Computed values

| Compound | Symmetry | Case | Theory | Remark | Result | experiment |
|---|---|---|---|---|---|---|
| Bh CoPt | No. 187 | - | DFT-PBEsol | - | calculated density 16.11 g cm⁻³; average nearest-neighbour interatomic distance 2.612 angstrom; lattice constant a 2.680 angstrom; unit-cell edge length c 4.210 angstrom; average distance from the Pt site to its 12 nearest neighbors 2.646 angstrom | CoPt (phase not stated): density = 15.7 g/cm³ (X-ray density) |
| double perovskite Ba2ZnMoO6 | - | -0.75% (001) biaxial strain | HSE06@PBE | - | calculated electronic band gap 4.11 eV | - |
| AuAlAsI | R3m | - | DFT-HSE06 | - | calculated electronic band gap 1.75 eV | - |
| LiPbTiH6 | No. 216 | -2% (001) biaxial strain | DFT-PBE | doubtful | spin polarization around the Fermi energy 56.70 % | - |
| CuO | P42/mmc | +1.5% uniaxial strain along [001] | PET-OMAD-S (machine-learned potential) | - | energy difference ΔE with respect to the unstrained lattice 1.473 meV/atom; σ (uniaxial, tension positive) 2.986 GPa | - |
| Heusler MnNi2Sb | Fm-3m | - | DFT (LDA) | - | DOS near EF (about ±0.2 eV) 0.600 states/eV per atom; Fermi-surface average of vF 4.229 10⁵ m/s; spin polarization around the Fermi energy -7.79 %; maximum spin magnetic moment on a single atom 3.436 Bohr magnetons | - |
| FePt2Ni | No. 123 | - | DFT-PBE | - | mean atomic volume 13.8 A^3/atom | - |
| titanium orthosilicate | No. 187 | - | DFT-PBEsol | doubtful | hole effective mass (harmonic mean over directions) 1.659 m_0 | - |
| Ir2NiAgAl4 | Cmmm | - | SevenNet-0 (machine-learned potential) | - | G_Hill 31.32 GPa; VRH Young's modulus 88.08 GPa | - |
| PbZnSe2 | P3m1 | at 1 GPa | DFT-PBE | - | hole effective mass (harmonic mean over directions) 0.465 m_0 | - |
| FePd9 | No. 187 | - | PET-OMat-S (machine-learned potential) | - | G_Hill 40.40 GPa; VRH Young's modulus 111.7 GPa; elastic modulus C11 217.5 GPa; elastic modulus C12 140.6 GPa; elastic modulus C13 111.0 GPa; elastic modulus C33 256.5 GPa | - |
| AuHgPbP2 | No. 8 | uniaxial strain ∥ [001]: -1.2% | PET-OMat-S (machine-learned potential) | - | mean atomic volume 23.6 A^3/atom | - |
| CoCuAl | No. 216 | - | DFT-PBEsol | without LO-TO splitting | highest optical phonon frequency at Γ 313 cm⁻¹ | - |
| In2SeS | No. 164 | - | HSE06@PBE | - | calculated electronic band gap 1.27 eV | - |
| CdZn3S2Te2 | No. 35 | +1.5% [001] uniaxial strain, lateral dimensions fixed | rSCAN | - | calculated electronic band gap 1.09 eV | - |
| YInN2 | No. 166 | - | LDA (VWN) | - | hole effective mass (harmonic mean over directions) 0.619 m_0 | - |
| In4P3Sb | R3m | - | DFT-PBEsol | - | lattice constant a 4.264 angstrom; unit-cell edge length c 41.98 angstrom; calculated density 5.078 g cm⁻³; average nearest-neighbour interatomic distance 2.574 angstrom | - |
| InScN2 | P4/mmm | - | DFT (LDA) | without LO-TO splitting | highest optical phonon frequency at Γ 527 cm⁻¹ | - |
| demicheleite-(Br) (bismuth sulfide bromide) | - | uniaxial strain ∥ [010]: +1.5% | r2SCAN+D3(BJ) | - | electron effective mass m* 0.43 m_0 | - |
| InAl5N6 | No. 156 | - | DFT-PBEsol | - | ΔEf -1.19 eV per atom | - |
| hafnium diselenide | - | two-dimensional (2D) nanosheet, biaxial in-plane strain ε = -1% | BLYP | - | energy difference ΔE with respect to the unstrained lattice 2.748 meV/atom; mean in-plane 2D stress (positive = tensile) -1.046 N/m | - |
| FeCoPtNi | No. 47 | uniaxial strain ∥ [010]: +2% | DFT-PBEsol | - | net spin moment 1.38 Bohr magnetons per atom | unstrained FeCoPtNi (alloy, Fm-3m): saturation moment per atom = 1.452 μB (50 K, isothermal magnetization) |
| TiCu3Al8 | No. 21 | - | DFT-PBE | - | DOS near EF (about ±0.4 eV) 0.408 states/eV per atom | - |
| Al6AsP2Sb3 | No. 8 | uniaxial strain ∥ [001]: +0.8% | PET-OMAD-S (machine-learned potential) | - | mean atomic volume 25.0 A^3/atom | - |